Simulation summary

compound, space group, measured, theory, G [GPa], Young's modulus E [GPa]
C11b NbSi₂, "I4/mmm, tetragonal", "NbSi2 (P6222): shear modulus = 153.2 GPa (single crystal, resonant ultrasound spectroscopy), Young's modulus = 362 GPa", DFT-r2SCAN, 140, 334
CoAlB₄, "Pbam, orthorhombic", -, DFT-r2SCAN, 92, 241
chalcopyrite BeSnP₂, -, -, DFT-r2SCAN, 55, 134
Co₂NiSi, "I4̄m2, tetragonal", -, DFT-r2SCAN, 88, 234
Fe₉(OH)₂₇·5H₂O, "P1, triclinic", -, r2SCAN+U+rVV10, 41, 102
TaMoFe₄GaGe, "P4/mmm, tetragonal", -, DFT-r2SCAN, 92, 234
Li2MgTiCu2Ga2, P-4m2, -, DFT-PBEsol, 59, 145
MnScZrS₄, "Imma, orthorhombic", -, DFT-r2SCAN, 27, 74
NbWCN, "Pmm2, orthorhombic", -, DFT-r2SCAN, 256.2, 623
ordered BeIn₀.₇₅Al₀.₂₅BS₄, "P4̄, tetragonal", -, DFT-r2SCAN, 45, 111
MnFeRuO6, P312, -, r2SCAN+U, 105, 269
TcCo₂Pt, "Cmcm, orthorhombic", -, DFT-PBEsol, 119, 312
FeGe2, I4/mcm, -, DFT-PBEsol, 93, 230
Sr₈CoBi₃N₃, "P4/mmm, tetragonal", -, r2SCAN+rVV10, 36.2, 87
Sc₂V₆Ru₁₆ZnGe₃Sb₄, "R3̄m, rhombohedral", -, DFT-r2SCAN, 119, 304
Zn₂SnAs₂Po, "P3m1, trigonal", -, r2SCAN+rVV10, 25, 65
La₁₂Ni₆Au, "Im3̄, cubic", -, DFT-r2SCAN, 12, 34
MnAlSi, "Fdd2, orthorhombic", -, DFT-r2SCAN, 110, 253
TiVRu₄Ge₂, "R3̄m, rhombohedral", -, DFT-r2SCAN, 131, 335
NiPd₃Cu₂, "P4/mmm, tetragonal", -, DFT-PBEsol, 55, 152
LaPtSb, "F4̄3m, cubic", -, DFT-r2SCAN, 28, 75
413 MAX phase AlTi₄N₃, -, "shear modulus = 127 GPa (polycrystal, 295 K, ultrasonic pulse-echo), Young's modulus = 310 GPa (polycrystal, under 1 vol% TiN)", DFT-r2SCAN, 164, 391
Ni₂Pd₆B, "Pmmm, orthorhombic", -, DFT-PBEsol, 53, 147
FeBe₃, "Pmmn, orthorhombic", -, DFT-r2SCAN, 133, 284